Calculated properties

Q: What does PBE give for Fe4AsP (P21/m) (spin-restricted)?
A: The length of lattice vector a is 6.360 Å, the unit-cell edge length b is 3.543 Å, the lattice parameter c is 6.890 Å, the density is 7.842 g/cm³ and the mean nearest-neighbour distance is 2.232 Å.

Task: estimate the PBE result for the Pt-Sn compound PtSn4 (Ccce) (-2.4% isotropic strain within the (001) plane).
Answer: calculated electronic band gap 0.00 eV
In experiments on unstrained PtSn4 (orthorhombic PtSn4 type, Ccce), the band gap is 0 eV (metallic, no gap).

Task: estimate the PBE result for barium strontium hafnium oxide (Ba2SrHf3O9) (P4/mmm).
Answer: cell volume per atom 14.6 A^3/atom

Task: estimate the LDA result for the Zr-Nb-Ni compound ZrNbNi2 (Pm) (uniaxial [010] strain of -3.6%).
Answer: average DOS within approximately ±0.2 eV of the Fermi level 1.110 states/eV per atom and Fermi-surface average of vF 2.133 10⁵ m/s

Task: estimate the MACE-MPA-0+D3(BJ) (machine-learned potential) result for Co2GeSi (P21) (uniaxial [100] strain of +0.75%).
Answer: elastic strain energy 0.575 meV per atom and tension-positive uniaxial stress 2.167 GPa

Q: What does PBEsol give for TaMoS3Se (P3m1)?
A: The calculated electronic band gap is 0.00 eV.

Q: What does PBE give for Cr4Mn4Ge7 (I4/mmm)?
A: The length of lattice vector a is 12.95 Å and the lattice parameter c is 5.066 Å.

Task: estimate the PET-OMat-S (machine-learned potential) result for B20 NiSi (P213) (+4.5% uniaxial strain along [110]).
Answer: elastic strain energy 6.493 meV per atom and tension-positive uniaxial stress 3.674 GPa

Q: What does GFN1-xTB (tight binding) give for Si3Ge2Sn (P3m1) (uniaxial [1-100] strain of +2%)?
A: The elastic strain energy is 2.720 meV per atom and the tension-positive uniaxial stress is 1.790 GPa.

Q: What does PBE give for rhenium iron carbide (Re2Fe3C) (P41212)?
A: The E_f is 0.21 eV per atom.

Task: estimate the PBE result for GeSi2 (P3m1) (uniaxial [0001] strain of -3%).
Answer: cell volume per atom 21.1 A^3/atom

Q: What does PBEsol give for magnesium cadmium oxide (MgCdO2) (R-3m)?
A: The cell volume per atom is 11.2 A^3/atom.

Task: estimate the PBE result for hafnium tin oxide (HfSnO4) (Cmmm) (uniaxial [001] strain of -0.5%).
Answer: cell volume per atom 12.7 A^3/atom

Q: What does PBE give for TaNbCN (Pmm2)?
A: The cell volume per atom is 11.2 A^3/atom.

Task: estimate the PET-MAD-S 1.6 (machine-learned potential) result for scandium gallium aluminum nitride (ScGa2AlN4) (P-42m).
Answer: bulk modulus 179 GPa

Q: What does PBE give for the K-Mn-Sn compound K2Mn5Sn3 (I4/mmm)?
A: The length of lattice vector a is 4.674 Å and the lattice parameter c is 22.37 Å.

Task: estimate the PET-OMat-S (machine-learned potential) result for Ca2MgPdCd (Imm2).
Answer: cell volume per atom 26.0 A^3/atom

Task: estimate the PBEsol result for rock salt indium nitride (in the ZrN lattice).
Answer: mean nearest-neighbour distance 2.277 Å and ⟨dNN⟩ (In site, 6-fold coordination) 2.277 Å

Q: What does PBEsol give for LiIrAu (Imma) (-1.2% uniaxial strain along [100])?
A: The length of lattice vector a is 4.816 Å, the unit-cell edge length b is 5.441 Å, the lattice parameter c is 7.831 Å, the density is 12.82 g/cm³, the mean nearest-neighbour distance is 2.661 Å and the minimum first-shell distance around Ir is 2.408 Å.

Task: estimate the GFN1-xTB (tight binding) result for a sheet of MoSSe (+4.8% biaxial strain in its plane).
Answer: calculated electronic band gap 0.67 eV

Q: What does PBEsol give for the Ca-Mg-Bi compound CaMg2Bi2 (P-3m1) (uniaxially strained by -4.5% along [11-20], zero transverse strain)?
A: The wavenumber of the lowest-lying optical phonon at the Brillouin zone centre (negative if imaginary) is 58.96 cm^-1.

Task: estimate the Stillinger-Weber (force field) result for Cd6S2SeTe3 (Cm) (-2% isotropic strain within the (001) plane).
Answer: cell volume per atom 28.9 A^3/atom

Q: What does PET-OMAD-S+D3(BJ) (machine-learned potential) give for cristobalite-type BAsO4 (I-4)?
A: The cell volume per atom is 11.3 A^3/atom.
In the lab, it shows a volume of 11.26 Å³/atom (diffraction).

Q: What does r2SCAN give for hafnium titanium molybdenum silicide (Hf2TiMoSi4) (Pm) (+2% isotropic strain within the (001) plane)?
A: The largest Mo–ligand distance in the first coordination shell is 2.756 Å and the strain along the (001) plane normal is -1.868 %.